First-principles data

When MgCdS2 [R3m] is calculated with PET-OMat-S (machine-learned potential), the volume is 24.6 Å³ per atom.
When IrCo2Pt [I-4m2] is calculated with PBEsol, the volume is 12.6 Å³ per atom.
We ran PBE on SbTaO4 [Pnna] and found that its volume is 14.1 Å³ per atom. In the lab, it shows a volume of 13.37 Å³/atom (diffraction).
We ran SevenNet-0 (machine-learned potential) on BaSrHf2O6 [P4/mmm] and found that its volume is 14.5 Å³ per atom.